First-principles data

monoclinic Sn₂Ge₂SSeTe₂ (Pm, no. 6) (periodic 2/2 multilayer) was studied in r²SCAN+rVV10, where its density equals 5.675 g/cm³, its mean distance to the nearest neighbour equals 2.678 Å, its lattice constant a equals 4.727 Å, its lattice constant b equals 4.067 Å, its lattice constant c equals 11.40 Å and its β of the conventional cell equals 90.28 °. orthorhombic Si₂CGe (Pmn2₁, no. 31) was studied in DFT (PBE), where its lattice constant a equals 3.541 Å, its lattice constant b equals 7.170 Å, its lattice constant c equals 4.993 Å, its density equals 3.688 g/cm³, its mean distance to the nearest neighbour equals 2.032 Å and its mean distance from Ge to its 3 nearest neighbours equals 2.080 Å. triclinic HfZrSn₂O₈ (P-1, no. 2) (periodic 1/1 multilayer) was studied in DFT (r2SCAN), where its mean distance from Zr to its 6 nearest neighbours equals 2.104 Å. Within DFT (LDA), an ultrathin sheet of SnSTe is found to have a density of states within about 0.2 eV of the Fermi level of 0.395 states/eV per atom. SrPdPt (Imma) (1 + 1 superlattice) was studied in DFT (r2SCAN), where its density of states within about 0.4 eV of the Fermi level equals 0.462 states/eV per atom. TiCrCoNiSb2 (R3m) (1 + 1 superlattice) was studied in SevenNet-l3i5 (machine-learned potential), where its shear modulus (Hill average) equals 43.83 GPa, its Young's modulus (Hill average) equals 117.1 GPa, its elastic constant C11 equals 176.3 GPa, its elastic constant C12 equals 89.17 GPa, its elastic constant C13 equals 91.62 GPa and its elastic constant C33 equals 173.4 GPa. Within DFT (PBE), orthorhombic Pd₂Fe₂CoPtNi₂ (Pmmm, no. 47) (periodic 2/2 multilayer) is found to have a formation energy of -0.08 eV per atom. Within DFT (PBE), rock-salt SrSe (Fm-3m) is found to have a lattice constant a of 6.301 Å, a density of 4.423 g/cm³, a mean distance to the nearest neighbour of 3.151 Å and a mean distance from Se to its 6 nearest neighbours of 3.151 Å. As measured, it has a = 6.23 Å (cF8) and a density of 4.54 g/cm³. Within DFT (PBEsol), TaNbCTe (Imm2) (remark: doubtful: the average over energy may be far from the value at the Fermi level itself, and can even change the other way) is found to have a density of states within about 0.4 eV of the Fermi level of 0.399 states/eV per atom. orthorhombic BaSrZrSnO₆ (Pmm2, no. 25) (periodic 2/2 multilayer) was studied in MACE-MPA-0+D3(BJ) (machine-learned potential), where its volume equals 14.4 Å³ per atom. Within DFT (PBE), monoclinic Sn₂Si₃Ge₃ (Pm, no. 6) (periodic 1/1 multilayer) is found to have a mean distance from Ge to its 4 nearest neighbours of 2.536 Å and a mean distance from Si to its 4 nearest neighbours of 2.483 Å. An ultrathin sheet of tungsten(IV) oxide (WO₂) (bilayer, one layer rotated by 180°, O directly above W) was studied in PBE0@PBE, where its electron affinity equals 4.24 eV. tetragonal CoCuAl₂ (P4/mmm, no. 123) was studied in DFT (r2SCAN) (remark: doubtful: it includes the strain energy of another functional's geometry), where its formation energy equals -0.42 eV per atom. Within hybrid DFT (HSE06), a sheet of ScBiSe2Te (two layers, turned 180°, Te over Sc) (remark: doubtful) is found to have an ionization potential of 6.59 eV. An ultrathin sheet of molybdenum(IV) sulfide (MoS₂) (two stacked monolayers, same orientation, sulfur over hollow sites) was studied in hybrid DFT (HSE06) (remark: doubtful), where its electron affinity equals 4.00 eV. Within r²SCAN+SOC, ZrMoGe2Si2 (Amm2) is found to have a density of states within about 0.4 eV of the Fermi level of 0.370 states/eV per atom. TaSnS2 (P63/mmc) was studied in RPBE, where its calculated band gap equals 0.00 eV. Experimentally, TaSnS2 (P63/mmc) has a band gap of 0 eV (a metal, no gap). Within PBE+D3(BJ), an ultrathin sheet of SnSSe is found to have a formation energy of -0.37 eV per atom. trigonal Sn₂Ge₂S₄Se₃Te (P3m1, no. 156) (periodic 2/2 multilayer) was studied in revPBE+D3(BJ) (remark: doubtful: it includes the strain energy of another functional's geometry), where its formation energy equals -0.32 eV per atom. monoclinic Zr₂TaNbC₂N₂ (Pc, no. 7) (periodic 2/2 multilayer) was studied in PET-OMat-S (machine-learned potential), where its shear modulus (Hill average) equals 147.5 GPa, its Young's modulus (Hill average) equals 371.1 GPa, its Poisson's ratio (Hill average) equals 0.258, its longitudinal speed of sound in a polycrystal equals 7.117 km/s, its transverse speed of sound in a polycrystal equals 4.064 km/s and its elastic Debye temperature equals 590.3 K. Within DFT (PBE), monoclinic Ir₂Ni₂GeSi₃ (Pm, no. 6) is found to have a density of states within about 0.4 eV of the Fermi level of 0.326 states/eV per atom. Within DFT (PBEsol), orthorhombic Ti₂Cr₂CN₃ (Cmmm, no. 65) (periodic 1/1 multilayer) is found to have a density of states within about 0.4 eV of the Fermi level of 0.590 states/eV per atom, a spin polarisation near the Fermi level of 22.46 % and a largest spin moment on one atom of 1.485 μB. tetragonal EuIn₂Ge₂ (P4mm, no. 99) was studied in PET-OMat-S (machine-learned potential), where its bulk modulus equals 35 GPa. Within rev-vdW-DF2, an ultrathin sheet of cobalt ditelluride (CoTe₂) (parallel-stacked bilayer, Te on top of Co) is found to have a lattice constant a of 3.652 Å, a mean distance to the nearest neighbour of 2.538 Å, a height between the outermost atoms of 8.813 Å and a spacing of the two layers' centres of 5.964 Å. Within PET-OMat-S (machine-learned potential), hcp osmium is found to have a volume of 14.4 Å³ per atom. Experimentally, it has a volume of 13.98 Å³/atom (diffraction). tetragonal WSi2 (I4/mmm) was studied in DFT (PBE), where its density of states within about 0.4 eV of the Fermi level equals 0.132 states/eV per atom. An ultrathin sheet of gallium monosulfide (GaS) (2L, parallel orientation, S eclipsing S) was studied in revPBE+D3(BJ), where its ionization potential equals 5.84 eV. MgCdHg2Te4 (Pm) (1 + 1 superlattice) was studied in DFT (PBEsol), where its volume equals 34.3 Å³ per atom. HfZrSiGeO8 (I-4) (1 + 1 superlattice) was studied in SevenNet-l3i5 (machine-learned potential), where its formation energy equals -2.80 eV per atom. Within DFT (r2SCAN), tetragonal RbLiS (P4/nmm, no. 129) is found to have a mean electron effective mass of 0.35 electron masses. Within PBE+D3(BJ), an ultrathin sheet of hafnium disulphide (HfS₂) (bilayer, 180° twist, S on top of S) is found to have a binding energy of the two layers of 0.263 J/m². Within DFT (PBEsol), tetragonal Ca₂TeSe (P4/nmm, no. 129) (periodic 2/2 multilayer) (remark: doubtful) is found to have a mean electron effective mass of 0.35 electron masses.